Computed values

According to DFT-PBEsol, MnCoNi2 intermetallic (space group Pmmm, #47) (-3% uniaxial deformation along [100], cell otherwise fixed) has an average DOS within approximately ±0.4 eV of the Fermi level of 1.295 states/eV per atom, a largest local magnetic moment (spin contribution) of 2.684 Bohr magnetons, an E_strained − E_unstrained of 12.25 meV/atom and a σ_uniaxial (tensile > 0) of -12.60 GPa. According to optB88-vdW, B2 AlSc (space group Pm-3m, #221) ((001) biaxial strain, ε = -0.5%) (remark: without LO-TO splitting) has a highest phonon wavenumber at q = 0 (without LO–TO splitting) of 268 1/cm. At the DFT-PBE level, Mn2NCl (space group P3m1, #156) shows a net magnetic moment μ of 0.91 Bohr magnetons per atom. At the PET-OMat-S (machine-learned potential) level, tetragonal FeZr2 (+1.5% [100] uniaxial strain) (remark: without LO-TO splitting) shows a highest phonon wavenumber at q = 0 (without LO–TO splitting) of 216 1/cm. According to DFT-PBE, iron boride (FeB) (space group Cmcm, #63) has a theoretical density of 6.905 g/cm³, an average nearest-neighbor distance ⟨dNN⟩ of 1.970 Å, a unit-cell parameter a of 2.896 Å, a b-axis lattice constant of 7.523 Å, a lattice parameter c of 2.943 Å and a mean distance between the iron site and the 7 closest atoms of 2.147 Å. In experiments on it, a = 2.951, b = 7.564, c = 2.953 Å (powder, X-ray diffraction, on the paper's own axes). In experiments on FeB (Pnma), the density is 6.75 g/cm³. According to SCAN, Ni2GaAl intermetallic (space group P4/mmm, #123) ((110) biaxial strain, ε = +2%) has an average DOS within approximately ±0.2 eV of the Fermi level of 0.444 states/eV per atom and a mean carrier speed at the Fermi energy of 6.573 10⁵ m/s. According to DFT-PBEsol, lutetium vanadium sulfide (LuVS4) (space group I4_1/amd, #141) (-1% [110] uniaxial strain) has a CBM effective mass of 0.50 m_0. According to DFT-PBEsol, Zn6S2Se3Te (space group Cm, #8) has a minimum distance from S to its nearest neighbors of 2.322 Å and a distance from sulfur to the furthest atom in its first coordination sphere of 2.362 Å. According to WC, indium aluminum selenide (InAlSe3) (space group R-3c, #167) has a computed energy band gap of 0.00 eV. At the DFT-PBEsol level, gallium scandium oxide (Ga3ScO6) (space group R32, #155) shows a ΔEf of -2.35 eV/atom. According to CHGNet 0.3.0 (machine-learned potential), GeSi3O8 (space group P2/m) (+1% biaxial strain in the (010) plane) has an E_strained − E_unstrained of 2.013 meV/atom and an average in-plane stress (σxx + σyy)/2 (tensile > 0) of 3.795 GPa. At the GFN1-xTB (tight binding) level, cobalt nickel silicide (CoNi2Si6) (space group P-3m1, #164) ((0001) biaxial strain, ε = -3%) (remark: doubtful: it relaxed to a cell whose proportions differ from the given one's by over 8%) shows an E_strained − E_unstrained of -5.342 meV/atom and an average in-plane stress (σxx + σyy)/2 (tensile > 0) of 2.303 GPa.